Task: estimate the PBEsol result for Cs2Se3 [Cmc21] (remark: doubtful).
Answer: one-third of the trace of the high-frequency dielectric tensor 6.263 and isotropically averaged refractive index n(λ → ∞) 2.503

Task: estimate the PBE result for IrIn6Si2O8 [Fm-3m] (-3.6% (001) biaxial strain).
Answer: average volume per atom 14.9 Å^3/atom

Q: What does r²SCAN give for alpha-magnesium sulfate (uniaxially strained by -1.5% along [010])?
A: The longest Mg–neighbour distance in the first coordination sphere is 2.135 Å and the ⟨ε⊥⟩ is 0.289 %.

Q: What does r²SCAN give for Ca2TiMnO6 [P4/mmm] (remark: not the ground state)?
A: The net spin moment is 0.30 μB per atom.

Q: What does SevenNet-l3i5 (machine-learned potential) give for ordered Na2MgSe0.5S1.5 [Pmm2]?
A: The average volume per atom is 26.1 Å^3/atom.

Task: estimate the r²SCAN result for NbVN2 [Pmm2].
Answer: theoretical band gap 0.00 eV

Task: estimate the SevenNet-l3i5 (machine-learned potential) result for B2 ruthenium aluminide.
Answer: average volume per atom 13.6 Å^3/atom
Experiment gives it a volume of 13.39 Å³/atom (diffraction).

Q: What does PET-OMat-S (machine-learned potential) give for AuIn2Sb2 [C2/c]?
A: The frequency of the lowest Γ-point optical mode (negative values denote imaginary frequencies) is 40.84 1/cm.

Q: What does rSCAN give for a sheet of WMoSeS2Te (+1.6% uniaxial strain along a shortest lattice vector, other dimensions held) (remark: doubtful)?
A: The ionization potential (IP) is 6.11 eV.

Q: What does PBEsol give for Zr2AlN MAX phase (+1.6% (0001) biaxial strain)?
A: The density of states within about 0.2 eV of the Fermi energy is 0.385 states/eV per atom, the strain energy is 7.080 meV/atom and the avg. in-plane stress (+ = tension) is 4.513 GPa.

Task: estimate the PBE result for ordered Ga0.8Al0.2As0.8Sb0.2 [Imm2] (uniaxially strained by -1.2% along [001]).
Answer: average volume per atom 24.8 Å^3/atom

Task: estimate the MACE-MPA-0 (machine-learned potential) result for CsCl-type iron monoaluminide (uniaxially strained by -1% along [001]).
Answer: average volume per atom 11.6 Å^3/atom
As measured, unstrained FeAl (Pm-3m) has a volume of 12.32 Å³/atom (diffraction).